## monoclinic C5H5O2N3 [P21/m]
r2SCAN+rVV10 results
atomic volume: 9.1 Å³/atom
experiment: volume 9.69 Å³/atom (150 K, diffraction)

## orthorhombic TlSr2ScO5 [Ima2]
DFT-r2SCAN results
atomic volume: 15.4 Å³/atom

## tetragonal Hf2FeAl [P4/mmm]
DFT-r2SCAN results
atomic volume: 17.4 Å³/atom

## tetragonal Zr2Ru5GeSi2 [P4/mbm]
DFT-r2SCAN results
atomic volume: 14.9 Å³/atom

## orthorhombic La3Pd4Zn4 [Immm]
DFT-r2SCAN results
atomic volume: 20.5 Å³/atom

## rhombohedral AcHIBr [R3m]
r2SCAN+rVV10 results
atomic volume: 30.2 Å³/atom

## tetragonal La2IrGa7 [P-4m2]
DFT-r2SCAN results
atomic volume: 19.7 Å³/atom

## monoclinic YAgAu6 [C2/m]
DFT-r2SCAN results
atomic volume: 18.7 Å³/atom

## trigonal SrAl2SnSi [P3m1]
DFT-r2SCAN results
atomic volume: 25.3 Å³/atom

## Rb2KCu2Cl7 [I4/mmm]
r2SCAN+rVV10 results
atomic volume: 24.3 Å³/atom

## orthorhombic LiAgPbI4 [Imma]
r2SCAN+rVV10 results
atomic volume: 36.0 Å³/atom

## tetragonal Na4USe5 [I4/m]
r2SCAN+rVV10 results
atomic volume: 24.6 Å³/atom

## orthorhombic Cs2FeO4 [Pnma]
r2SCAN+U results
atomic volume: 21.0 Å³/atom

## tetragonal NdCuSb2 [P4/nmm]
DFT-r2SCAN results
atomic volume: 24.1 Å³/atom
experiment: volume 23.15 Å³/atom (diffraction)

## monoclinic C13H18BrNO2 [P21]
r2SCAN+rVV10 results
atomic volume: 9.2 Å³/atom

## orthorhombic La5Ni [Cmcm]
DFT-r2SCAN results
atomic volume: 32.7 Å³/atom